Computed values

1. Ru2GeSi (P21), +2.4% biaxial strain in the (010) plane: DFT-r2SCAN (remark: doubtful: the gap is so narrow that the bands may be crossed or inverted) calculated band gap 0.04 eV [experiment: unstrained RuSi0.5Ge0.5 (alloy, P213): band gap 0.2 eV (electrical transport)]
2. titanium sulfide Ti3S5 (C2/c, monoclinic): WC formation energy -1.51 eV/atom
3. Mg2AsN3 (Cmc21): AM05 electron effective mass 0.27 m_e
4. beryllium cadmium telluride BeCd5Te6 (P3m1, trigonal): DFT-HSE06 calculated smallest direct gap 1.690 eV, hole mass (harmonic mean over directions) 0.296 m_e
5. titanium tin carbide TiSn4C5 (P3m1, trigonal): PET-OMat-S (machine-learned potential) lowest optical phonon at the zone centre (negative if imaginary) 57.97 cm⁻¹
6. indium zinc nitride In2ZnN (Cmcm, orthorhombic), [100] axis strained uniaxially by -1.5%: DFT-PBEsol density of states within about 0.2 eV of the Fermi level 0.213 states/eV per atom, energy relative to the unstrained cell 1.589 meV/atom, uniaxial stress, positive in tension -1.934 GPa
7. Ca-Cu-Sn compound CaCu2Sn2 (Cmcm, orthorhombic): SevenNet-0 (machine-learned potential) formation energy -0.31 eV/atom
8. Au-Ag compound Au3Ag7 (C2/m, monoclinic): PET-OMAD-S (machine-learned potential) shear modulus (Hill average) 40.02 GPa, Young's modulus (Hill average) 108.5 GPa, Poisson's ratio (Hill average) 0.356, longitudinal speed of sound in a polycrystal 3.653 km/s, transverse speed of sound in a polycrystal 1.728 km/s, elastic Debye temperature 226.6 K
9. Sr-In-Sn compound SrInSn4 (Immm, orthorhombic): MACE-MPA-0 (machine-learned potential) formation energy -0.27 eV/atom
10. Cu2MnSiSe4 (I-42m, tetragonal): DFT-PBEsol volume 21.0 Å³/atom
11. Tl2SnF2Cl4 (C2/m, monoclinic), (001) biaxial strain, ε = -1%: rev-vdW-DF2 volume 24.6 Å³/atom
12. cadmium zinc telluride Cd2Zn5Te7 (R3m, rhombohedral), +1% biaxial strain parallel to (0001), zero out-of-plane strain: DFT-PBEsol calculated band gap 0.80 eV
13. Al7NP6 (R3m, rhombohedral), at the lattice parameters of Ga7NP6: vdW-DF2 calculated band gap 0.87 eV
14. Cs2Rb2KCuSb2 (R-3m, rhombohedral), (10-10) biaxial strain, ε = +1%: DFT-HSE06 calculated band gap 1.26 eV
15. Hf-Fe-Al compound HfFe4Al8 (I4/mmm, tetragonal), under an applied pressure of 10 GPa: TASK magnetic moment 0.48 μB/atom
16. magnesium tin arsenide MgSn2As2 (R-3m, rhombohedral): DFT-r2SCAN lattice constant a 4.059 Å, lattice constant c 25.38 Å, density 5.662 g/cm³, mean distance to the nearest neighbour 2.781 Å